First-principles data

Crystal & Space group & System & Method & Remark & Highest optical phonon frequency at Γ [cm⁻¹] & experimental value \\
\hline
ordered In0.5Ga0.5N & P-4m2, #115 & +1% biaxial strain in the (001) plane, other dimensions held & r2SCAN+D4 & without LO-TO splitting & 618 & - \\
NdLaCrGa6 & F-43m, #216 & - & PET-OMat-S (machine-learned potential) & without LO-TO splitting & 231 & - \\
GaAl5N6 & R3, #146 & - & PBEsol & without LO-TO splitting & 717 & - \\
TaTe2 & - & two-dimensional structure & PET-OMat-S (machine-learned potential) & without LO-TO splitting & 204 & - \\
Nb2WMo2 & R-3m & - & PET-OMAD-S (machine-learned potential) & without LO-TO splitting & 237 & - \\
PbSi4C5 & I-4, #82 & - & GFN1-xTB (tight binding) & without LO-TO splitting & 743 & - \\
WAs2 & I4/mmm, #139 & - & PET-OMAD-S (machine-learned potential) & without LO-TO splitting & 178 & - \\
Sb2Te3 & R-3m & -1.5% biaxial strain in the (0001) plane & PBE+D3(BJ) & without LO-TO splitting & 171 & unstrained Sb2Te3 (rhombohedral, R-3m): highest zone-centre phonon = 165 cm⁻¹ (Raman spectroscopy) \\
ordered Ge0.75Si0.25 & P6_3mc, #186 & +1.5% shear strain between [0001] and [1-100] & PBEsol & without LO-TO splitting & 395 & - \\
ordered GaP0.25Sb0.75 & P-4m2, #115 & on the lattice of In4PSb3 & SevenNet-0+D3(BJ) (machine-learned potential) & without LO-TO splitting & 236 & - \\
Cu3Al & P4/mmm, #123 & -3% uniaxial strain along [001] & EAM (force field) & without LO-TO splitting & 314 & - \\
Cu2GaAlO4 & P2/m & - & PBEsol & without LO-TO splitting & 729 & - \\